{"formula": "HgGaAlGeP₄", "sg": "No. 4", "xc": "HSE06 hybrid DFT", "theoretical band-gap energy [eV]": 1.9}
{"formula": "TaW2N", "sg": "P4/nmm", "xc": "r2SCAN meta-GGA", "mass density [g/cm3]": 17.56, "E_coh [eV per atom]": 7.78, "electronic DOS g(EF) [per eV per atom]": 0.17}
{"formula": "CrB-type YGe", "sg": "No. 63", "xc": "phonons alone in r2SCAN, at 300 K", "electron MFP at room temperature from r²SCAN [nm]": 7.5}
{"formula": "Ti2Os4ZnSi", "sg": "R-3m", "case": "element: Zn", "xc": "r2SCAN, harmonic", "1D u_rms(Zn) at 298 K (r2SCAN) [angstrom]": 0.064}
{"formula": "Ta-Ir-Sn compound TaIrSn", "sg": "No. 216", "xc": "r2SCAN+rVV10", "theoretical lowest direct bandgap [eV]": 1.87, "expt.": "smallest direct gap 2.4 eV (powder, diffuse reflectance)"}
{"formula": "Zr2OsPtSb2", "sg": "P21/m", "case": "(10-1) surface", "xc": "r2SCAN meta-GGA", "E_surf [J m⁻²]": 1.1}
{"formula": "Cu2AuPSe4", "sg": "I-42m", "case": "(001) surface", "xc": "r2SCAN meta-GGA", "E_surf [J m⁻²]": 0.3}
{"formula": "SrNiCuP₂ (strontium nickel copper phosphide)", "sg": "No. 119", "xc": "r2SCAN meta-GGA", "average volume per atom [Å^3/atom]": 16}
{"formula": "Sn2SbO6", "sg": "P42/mnm", "xc": "r2SCAN+rVV10", "ΔR between polarizations at 633 nm [points]": 9, "mean interband contribution to Im ε between 800 and 2500 nm": 1.5, "volume-normalized absorption cross-section of a small spherical particle in water, averaged over λ = 700–1350 nm [μm² per μm³]": 17.9, "volume-normalized absorption cross-section of a small spherical particle in water, averaged over λ = 400–700 nm [μm² per μm³]": 10.9}
{"formula": "Ti2NiSi2", "sg": "C2/m", "xc": "r2SCAN meta-GGA", "average volume per atom [Å^3/atom]": 14}
{"formula": "RaIn₄Se₇ (radium indium selenide)", "sg": "No. 144", "xc": "r2SCAN meta-GGA", "modulus of rigidity [GPa]": 9, "modulus of elasticity [GPa]": 25}
{"formula": "CuCd2GaS4", "sg": "Cm", "xc": "r2SCAN meta-GGA", "κL along the highest-κ direction at room temperature (r2SCAN, BTE) [W/(m·K)]": 3.05}